First-principles data

formula	space group	case	method	remark	result	experiment
CuPt-ordered In2SbAs (11-20) surface	-	9.1 Å thick film	RPBE	-	IP 4.57 eV	-
HfZrTiN3	Imm2	-	PET-MAD-S 1.6 (machine-learned potential)	without LO-TO splitting	top zone-centre optical mode 549 cm-1	-
LiGaAsI	R3m	neutral interstitial Ga, 28-atom supercell, referenced to the pure elements	PBE+D3(BJ)	doubtful: it includes the strain energy of another functional's geometry	formation energy 1.55 eV	-
Ga2SeS	P63mc	P substituting for S, 1-in-8 doping, with -1.5% equibiaxial strain parallel to (0001)	PW91	doubtful: the moment doesn't fit the electron count, so bands are partly filled on this k-mesh	net spin magnetic moment per cell 0.556 μ_B; maximum site-projected spin moment 0.054 μ_B	-
1T-stannic selenide	P-3m1	nanosheet, 2-layer	PBE+D3(BJ)	-	computed band gap 0.65 eV	SnSe2 (P-3m1): band gap = 1.0 eV (n-type)
B1 rubidium iodide	-	Te substituting for I, site fraction 1/16	PBE	-	lattice parameter a 7.491 Å; average distance from the dopant site to its 6 nearest neighbors 3.771 Å; change in average atomic volume 0.244 %	-
BaSrTiHfO6	I-4	-	RPBE	doubtful: it includes the strain energy of another functional's geometry	formation energy from the elements -3.03 eV/atom	-
disilicon dinitride oxide (110) surface	Cmc21	9.4 Å thick film	PBEsol	-	computed band gap 3.62 eV	-
MoCoB	P-62m	-	PBEsol	-	volumetric mass density 9.138 g/cm3; mean nearest-neighbour distance 2.218 Å; lattice parameter a 5.713 Å; c-axis lattice parameter 3.195 Å; average distance from Co to its 12 nearest neighbors 2.415 Å	-
B1 strontium monosulfide (110) surface	-	16.9 Å thick film	HSE06@PBE	-	computed band gap 3.17 eV	bulk SrS (Fm-3m): band gap = 4.1 eV
Cd2NF (11-20) surface	R-3m	6.9 Å thick film	PBEsol	-	mean nearest-neighbour distance 2.257 Å; slab thickness d between the centres of the outermost atoms 5.077 Å; separation of the closest pair of atoms 2.173 Å	-
GeTe	-	(100) film, about 12 Å thick	HSE06	-	computed band gap 0.69 eV	-
NbSnS4	P2/m	-	PBE+D3(BJ)	-	lattice parameter a 5.603 Å; b-axis length 3.507 Å; c-axis lattice parameter 6.448 Å; volumetric mass density 4.455 g/cm3; mean nearest-neighbour distance 2.494 Å; β angle of the conventional unit cell 90.70 °	-
Ni2Cu (100) surface	I4/mmm	4.9 Å thick film	PET-OMat-S (machine-learned potential)	-	surface energy per unit area 2.21 J/m^2	-
CoPd2Ni (110) surface	Pmm2	4.3 Å thick film	SevenNet-l3i5 (machine-learned potential)	-	surface energy per unit area 1.32 J/m^2	-
In3Al2As5	R3m	Mg substituting for In (site 2 of 3), site fraction 1/12	LDA	doubtful: it includes the strain energy of another functional's geometry	substitutional energy -0.05 eV	-
ScInN2 (010) surface	C2/m	8.1 Å thick film	PBEsol	-	WF 4.26 eV	-
Janus SnSSe	-	nanosheet, 1 ML	r2SCAN+rVV10	doubtful	electron affinity χ 5.37 eV	-
molybdenum(IV) sulfide	-	nanosheet	PBEsol	-	lattice parameter a 3.140 Å; thickness d from the bottommost to the topmost atom 3.117 Å	-
InGa2AlAs4	Cm	-	PET-OMAD-S (machine-learned potential)	-	cell volume per atom 24.1 Å3/atom	-
tantalum disilicide	P3212	As substituting for Si, site fraction 1/18	PBEsol	-	substitutional energy 0.59 eV	-
Ti4N4Cl3Br	Fmm2	-	PET-OMat-S+D3(BJ) (machine-learned potential)	-	cell volume per atom 16.9 Å3/atom	-
TiNbCN	P4/mmm	neutral C vacancy, 32-atom cell	PBEsol	-	N(E) within ~0.4 eV of EF 0.398 states/eV per atom	-
NaCl-type baria	-	-	PBEsol	-	cell volume per atom 20.7 Å3/atom	-